When WMoS3Te (P3m1) (-1.5% biaxial strain parallel to (0001)) is calculated with DFT-r2SCAN, the calculated band-gap energy is 0.56 eV.
We ran DFT-PBEsol on Al4SbAs3 (P-43m) (+2.25% equibiaxial strain in (001), other strain components zero) and found that its calculated band-gap energy is 0.59 eV.
In the lab, Zr3N4 (phase not stated) shows a band gap of 2.2 eV (approximate value). We ran r2SCAN+D3(BJ)-ATM on Zr3N4 (I-43d) and found that its calculated band-gap energy is 1.89 eV.
We ran DFT-HSE06 on ZrSn2GeSi2N8 (Pm) and found that its calculated band-gap energy is 2.64 eV.
When TiF2Br2 (Cmmm) (+1.6% equibiaxial strain in (010), other strain components zero) is calculated with optB88-vdW, the calculated band-gap energy is 0.50 eV.
We ran DFT-PBE on MgGeZn2O4 (P3m1) and found that its calculated band-gap energy is 0.96 eV.
We ran DFT-PBE on SnSi3C4 (P-43m) (at 12 GPa) and found that its calculated band-gap energy is 1.79 eV.
Experiment gives BaTiO3 (Pm-3m) a band gap of 3.41 eV (thermal gap from high-temperature equilibrium conductivity (above 600 C), conductivity minimum vs PO2). When cubic perovskite BaTiO3 is calculated with GW (G0W0@PBE), the calculated band-gap energy is 3.02 eV.
When a two-dimensional (2D) nanosheet of AlCl3 (+1% equibiaxial in-plane strain) is calculated with DFT-PBEsol, the calculated band-gap energy is 5.39 eV.
When Cr2Te3 (P-31c) (+1% biaxial strain parallel to (0001)) is calculated with DFT-PBEsol, the calculated band-gap energy is 0.00 eV.
We ran DFT-PBEsol on Pb2PH (P3m1) and found that its calculated band-gap energy is 0.00 eV.
When GaYO3 (R-3c) is calculated with HSE06@PBE, the calculated band-gap energy is 5.32 eV.
We ran HSE06@PBE on KLaHf2O6 (Fm-3m) (at 12 GPa) and found that its calculated band-gap energy is 5.06 eV.
When Cs2PbSnBr6 (P4/mmm) (P4/mmm ordered phase, 33% dissimilar pairs) is calculated with AM05, the calculated band-gap energy is 0.91 eV.
We ran DFT-HSE06 on KLaSn2O6 (P4/mmm) (+2.4% equibiaxial strain in (001), other strain components zero) and found that its calculated band-gap energy is 2.54 eV.
When Ti4Ir7Co (C2/m) (at 5 GPa) is calculated with DFT-PBE, the calculated band-gap energy is 0.00 eV.
When W2MoSi6 (C222) (-2.4% biaxial strain parallel to (100)) is calculated with DFT-PBEsol, the calculated band-gap energy is 0.00 eV.
We ran DFT-PBE on Ba2SrO3 (P-3m1) (at 1 GPa) and found that its calculated band-gap energy is 2.40 eV.
We ran HSE06@PBE on SnGeS2 (Pmn2_1) (sheared by +3% between the [001] and [010] axes) and found that its calculated band-gap energy is 1.22 eV.
When InAl3N4 (Cm) is calculated with B3LYP, the calculated band-gap energy is 4.01 eV.
Measurements on Mo2S3Se (alloy, P63/mmc) find an optical gap of 1.79 eV (1 layer, photoluminescence). We ran DFT-HSE06 on Mo2S3Se (P3m1) and found that its calculated band-gap energy is 1.26 eV.
When Zn2Ga3AlO8 (R-3m) (+0.75% biaxial strain parallel to (0001)) is calculated with DFT-PBEsol, the calculated band-gap energy is 2.74 eV.
Experimentally, Ga0.5In0.5Sb (alloy, F-43m) has a band gap of 0.34 eV. We ran rVV10 on InGaSb2 (P3m1) and found that its calculated band-gap energy is 0.00 eV.
We ran HSE06@PBE on Pb8SSe7 (Amm2) and found that its calculated band-gap energy is 0.69 eV.
In experiments on unstrained CuWO4 (P-1), the band gap is 2.3 eV. When CuWO4 (P-1) (+3% biaxial strain parallel to (010)) is calculated with DFT-PBE (remark: doubtful: the gap is so narrow that the bands may be crossed or inverted), the calculated band-gap energy is 0.14 eV.
We ran DFT-PBEsol on RuCu2Al3 (Fmm2) and found that its calculated band-gap energy is 0.00 eV.
When Li4SrSe2I2 (P4/mmm) (+2% uniaxial strain along [110]) is calculated with LDA (VWN), the calculated band-gap energy is 1.96 eV.
We ran DFT-HSE06 on Al2AsBi (R3m) and found that its calculated band-gap energy is 0.39 eV.
We ran GFN1-xTB (tight binding) on TaW2MoS8 (Pmm2) (uniaxially strained by -3% along [100], zero transverse strain) and found that its calculated band-gap energy is 0.00 eV.
When K3PS4 (I-42m) is calculated with DFT-PBE, the calculated band-gap energy is 2.54 eV.
We ran PW91+SOC on a two-dimensional (2D) nanosheet of Ge and found that its calculated band-gap energy is 0.00 eV.
We ran DFT-r2SCAN on Mg6LaAg (Amm2) (at 1.5 GPa) and found that its calculated band-gap energy is 0.00 eV.